Simulation summary

r²SCAN run on LaNi2Si2O [I4/mmm] finished: net magnetic moment μ = 0.00 μB per atom
r²SCAN run on AlN [Fm-3m] finished: ΔHf = -1.46 eV per atom [measured: AlN (hexagonal, P63mc): formation enthalpy = -318 kJ/mol, or -1.65 eV/atom (298.15 K)]
r2SCAN+rVV10 run on Ta2PtSe6 [Cc] finished: net magnetic moment μ = 0.00 μB per atom
r²SCAN run on BaPdPt2 [C2/m], neutral V_{Pd} finished: total magnetic moment difference (cell with one vacancy minus perfect cell) = 0.00 Bohr magnetons
r2SCAN+rVV10 run on MoTe2 [Pmn21] finished: calculated bandgap = 0.00 eV [measured: MoTe2 (2H): band gap = 1.0 eV (approximate value)]
r2SCAN, for its lowest face run on ZrRe24Ga4 [I-43m] finished: γs = 2.44 J/m^2, work function = 4.73 eV
r²SCAN run on CsCl-type RhGa, (110) surface finished: E_vac − EF = 4.93 eV
r²SCAN run on Cr3Ru2HgGe [P4/nmm], (001) surface finished: E_surf = 0.84 J/m^2
r²SCAN run on vysotskite (PdS) [P42/m], (121) surface finished: ionization potential = 5.78 eV
r2SCAN+rVV10 run on Bi2Se3 [Pmmn] finished: atomic volume = 30.1 Å³/atom [measured: Bi2Se3 (R-3m): volume = 28.38 Å³/atom (diffraction)]
HSE run on MgZr4O9 [C2/m] finished: calculated bandgap = 5.31 eV
r²SCAN run on BaLaPd2 [Pbcm] finished: bulk modulus B0 = 45 GPa